DFT results

At the r2SCAN meta-GGA level, Cs$_3$SnF$_5$ (space group Cm) shows a ΔE$_f$ of -2.77 eV/atom.
According to GGA-PBE, Mn(SO4)(OH) (space group C2/c) has a theoretical E$_g$ of 1.07 eV.
According to r2SCAN meta-GGA, LuCuW$_2$O$_8$ (space group P$\bar{1}$) has a cell volume per atom of 12.6 Å^3/atom. In experiments on LuCuW2O8 (P2/c), the volume is 12.02 Å³/atom (diffraction).
According to GGA-PBE, Sr$_2$TeO$_5$ (space group C2/m) has a magnetic moment of 0.00 μB/atom.
According to r2SCAN meta-GGA, Lu2YBi3 (space group P63/mcm) has a cell volume per atom of 31.1 Å^3/atom.
According to r2SCAN meta-GGA, Ca$_3$SiH$_2$ (space group Cmcm) has a magnetic moment of 0.00 μB/atom.
At the r2SCANh level, tetragonal silicon(IV) sulfide (space group I$\bar{4}$2d) shows a theoretical E$_g$ of 4.17 eV.
According to r2SCAN linear response, mean field, barium monoferrite (space group Ama2) (transition: Néel) has a mean-field T_N from linear-response exchange constants of 1597 K.
According to r2SCAN meta-GGA, Li$_3$NdMg$_2$Pt$_3$ (space group Amm2) has a density of 8.28 g/cm³ and a Fermi-level density of states of 0.359 per eV per atom.
At the r2SCAN meta-GGA level, RbLiS (space group P213) shows a magnetic moment of 0.00 μB/atom.
At the r2SCANh level, Lu2Hf5O13 (space group P-1) shows a ΔE$_f$ of -3.84 eV/atom.
At the r2SCAN meta-GGA level, NaNbO3 (space group Fd-3m) shows a cell volume per atom of 14.1 Å^3/atom. Measurements on NaNbO3 (Pbcm) find a volume of 11.88 Å³/atom (diffraction).
According to r2SCAN meta-GGA, Rb$_2$Fe$_4$O$_7$ (space group P$\bar{3}$1m) has a theoretical smallest direct band-gap energy E$_g$,dir of 1.45 eV.
According to r2SCAN meta-GGA, Bi$_3$O$_3$(BO$_3$) (space group R$\bar{3}$) has a ΔE$_f$ of -1.59 eV/atom.
According to HSE06 hybrid DFT, Li$_2$CuSb (space group F$\bar{4}$3m) has a theoretical smallest direct band-gap energy E$_g$,dir of 1.94 eV.
According to HSEsol, Cu₂MgSiTe₄ (space group No. 121) has a theoretical E$_g$ of 1.63 eV.